DFT (PBEsol) predicts that Y4CoCuS2 (Amm2) (-1.5% biaxial strain in the (001) plane) has a computed band gap of 0.0 eV. HSE12s predicts that NaCl-type gallium(III) phosphide has a volume of 17 Å³/atom. In the lab, GaP (F-43m) shows a volume of 20.24 Å³/atom (diffraction). N12 gives Sn5STe4 (Imm2) (+3% biaxial strain in the (100) plane) a volume of 32 Å³/atom. DFT (PBEsol) gives LuRbO$_{2}$ (R$\bar{3}$m, No. 166) a static permittivity of 16.